First-principles data

compound & space group & case & measured & method & remark & volume [Å³/atom] \\
\hline
Cu3TaS2Te2 & #35 & uniaxial strain ε = -1.5% along [010] & - & r²SCAN & - & 23 \\
molybdenum & #72 & - & Mo (Im-3m): volume = 15.57 Å³/atom (diffraction) & EAM (force field) & doubtful: it relaxed to a cell whose proportions differ from the given one's by over 8% & 17 \\
TlCl2Br & #8 & - & - & r²SCAN+D3(BJ) & - & 30 \\
ordered Sn0.25Si0.25Ge0.5 & #42 & - & - & GFN1-xTB (tight binding) & - & 27 \\
La3Zn2 & #139 & - & - & HISS & - & 30 \\
L10 VPt & - & - & volume = 14.08 Å³/atom (diffraction) & PBEsol+D3(BJ)-ATM & - & 13 \\
TaW3Mo4 & #25 & - & - & PET-OMAD-S (machine-learned potential) & - & 16 \\
ordered Sn0.375Ge0.625 & #215 & - & - & GFN1-xTB (tight binding) & - & 27 \\
rock-salt cadmium selenide & - & (001) in-plane biaxial strain of +2% & unstrained CdSe (P63mc): volume = 28.05 Å³/atom (diffraction) & r²SCAN & - & 24 \\
CuGa2AsSeS & #20 & - & - & r²SCAN+D3(BJ) & - & 21 \\
In3GaN3Sb & #6 & - & - & r²SCAN & - & 19 \\
Ca3Cd2P4 & #12 & - & - & PBEsol & - & 22 \\